crystal, space group, system, method, remark, highest optical phonon frequency at Γ [cm⁻¹], experimental value
fluorite-type CoSi2, Fm-3m, -3% biaxial strain in the (001) plane, PET-OMat-S (machine-learned potential), without LO-TO splitting, 350, -
YSc, P-6m2, "(0001) biaxial strain, ε = +2.4%", GGA-PBEsol, without LO-TO splitting, 201, -
HfO2, P42/nmc, -1% uniaxial strain along [001], GGA-PBEsol, without LO-TO splitting, 676, unstrained HfO2 (P21/c): highest zone-centre phonon = 773 cm⁻¹ (Raman scattering)
ZrSc3N4, Pm-3m, -, PET-OMAD-S (machine-learned potential), without LO-TO splitting, 537, -
Cd2STe, P3m1, "+4.5% biaxial strain in the (0001) plane, other dimensions held", GGA-PBEsol, without LO-TO splitting, 237, -
Ni2PBr, P-4m2, -, PET-OMat-S (machine-learned potential), without LO-TO splitting, 460, -
chromium triiodide, R-3, -, rVV10, without LO-TO splitting, 236, -
YAuO2, P6_3/mmc, "(0001) biaxial strain, ε = +3%", GGA-PBE, without LO-TO splitting, 648, -
Rb2TaNbO6, Fm-3m, -, MACE-MPA-0 (machine-learned potential), without LO-TO splitting, 824, -
WMo3S8, P-6m2, -, rVV10, without LO-TO splitting, 446, -
indium monotelluride, -, "two-dimensional crystal, isotropic in-plane strain of +2%", PW91, without LO-TO splitting, 191, -
FeRu, P4/mmm, uniaxial strain ∥ [100]: -1%, GGA-PBEsol, doubtful; without LO-TO splitting, 170, -
hexagonal diamond tin, P6_3/mmc, -, GGA-PBEsol, without LO-TO splitting, 188, "Sn (β-Sn, I41/amd): highest zone-centre phonon = 132.5 cm⁻¹ (Γ5 mode, neutron scattering)"
CdHgTe2, P3m1, "ε = +1% along [11-20], all other strain components zero", GGA-PBE, without LO-TO splitting, 131, -
R8 silicon, R-3, -, PET-MAD-S 1.6 (machine-learned potential), without LO-TO splitting, 478, "Si (diamond, Fd-3m): highest zone-centre phonon = 521 cm⁻¹ (Raman scattering)"
TiWCN, R3m, -, PET-MAD-S 1.6 (machine-learned potential), without LO-TO splitting, 663, -
CsCl-type MgPd, -, -, GGA-PBEsol, without LO-TO splitting, 247, -
InGaAsSb, Pmm2, -, GGA-PBE, without LO-TO splitting, 214, -
PbMgZr2O6, R3m, -, SevenNet-0 (machine-learned potential), without LO-TO splitting, 784, -
NiSi, Pmmn, -, r²SCAN, without LO-TO splitting, 422, "NiSi (Pnma): highest zone-centre phonon = 398 cm⁻¹ (film, Raman scattering at room temperature)"
CsPbCl2Br, P4/mmm, uniaxial strain ∥ [100]: -1%, GGA-PBE, without LO-TO splitting, 118, -
ZrSn2GeO8, Cmm2, -, SevenNet-0 (machine-learned potential), without LO-TO splitting, 740, -
BaCdF4, R-3m, -, PET-MAD-S 1.6 (machine-learned potential), without LO-TO splitting, 342, -
Al5PAs4, R3m, "+1% biaxial strain in the (0001) plane, other dimensions held", GGA-PBEsol, without LO-TO splitting, 427, -